[DFT (r2SCAN)] TiTe in P63/mmc: enthalpy of formation = -0.76 eV/atom
[DFT-PBE] cesium molybdate in No. 12: enthalpy of formation = -2.14 eV/atom [expt.: Cs2MoO4 (Pnma): formation enthalpy -1515 kJ/mol (powder, 298.15 K, solution calorimetry in CsOH solution)]
[r2SCANh] MgZn3S4 in I-42m: enthalpy of formation = -1.18 eV/atom
[r2SCAN+U] YbCrTeO₆ in No. 163: enthalpy of formation = -2.28 eV/atom
[r2SCAN+U+rVV10] MnMo₂O₄ in No. 227: enthalpy of formation = -1.99 eV/atom
[DFT (r2SCAN)] Na₂CdPb in No. 63: enthalpy of formation = -0.22 eV/atom
[DFT (r2SCAN)] Pb₂CuF₆ in No. 139: enthalpy of formation = -2.31 eV/atom
[r2SCAN+D4] nitrogen dioxide in No. 2: enthalpy of formation = -0.13 eV/atom
[DFT (r2SCAN)] Li₂InO₂F in No. 59: enthalpy of formation = -2.33 eV/atom
[DFT (r2SCAN)] ZrNi₂Be₃ in No. 191: enthalpy of formation = -0.35 eV/atom
[DFT (r2SCAN)] Fe₅Be₂Si₃ in No. 166: enthalpy of formation = -0.20 eV/atom
[DFT (r2SCAN)] lithium dititanate in No. 12: enthalpy of formation = -3.00 eV/atom
[r2SCAN0] BeH₂B₂O₅ in No. 1: enthalpy of formation = -2.22 eV/atom
[optB86b-vdW] Ba2SbI in R-3m: enthalpy of formation = -1.46 eV/atom
[DFT-PBE] ZnBeS₂ in No. 122: enthalpy of formation = -0.86 eV/atom
[r2SCAN+rVV10] CaNi(CN)₂ in No. 8: enthalpy of formation = -0.24 eV/atom
[r2SCAN+rVV10] Ca(H₂PO₄)₂·H₂O in No. 2: enthalpy of formation = -1.94 eV/atom [expt.: formation enthalpy -3418 kJ/mol for Ca(H2PO4)2(H2O) (298 K)]
[DFT (r2SCAN)] TaNbO₄I₂ in No. 6: enthalpy of formation = -2.28 eV/atom
[r2SCAN+rVV10] Rb₃MoBr₆ in No. 182: enthalpy of formation = -1.45 eV/atom
[DFT-PBE] CaCo₂O₄ in No. 82: enthalpy of formation = -1.46 eV/atom
[r2SCAN+U+rVV10] NaMn(OH)4 in P-1: enthalpy of formation = -1.46 eV/atom
[DFT (r2SCAN)] boron oxide in No. 9: enthalpy of formation = -2.50 eV/atom [expt.: B2O3 (phase not stated): formation enthalpy -302 kcal/mol, or -2.619 eV/atom (298 K, crystalline)]
[DFT (r2SCAN)] LiMgMn2S4 in Pc: enthalpy of formation = -1.19 eV/atom
[r2SCAN+rVV10] Li₅AsTe in No. 166: enthalpy of formation = -0.96 eV/atom